First-principles data

With PBEsol, we obtain for Y2HfTiC8 (#47) (periodic 2/2 multilayer) an E_f of 0.1 eV per atom.
As measured, SrS2 (C2/c) has a band gap of 2.47 eV (nanostructure, diffuse reflectance). Calculations on SrS2 (#139) with GLLB-SC yield a calculated bandgap energy of 3.1 eV.
With rev-vdW-DF2, we obtain for a nanosheet of Ge2SbScSe5 (bilayer, parallel stacking, Se over Sb) a calculated bandgap energy of 0.0 eV.
With rSCAN, we obtain for a sheet of WSeTe (two layers, turned 180°, Te over a hollow) (remark: doubtful) an E_vac − E_CBM of 4.6 eV.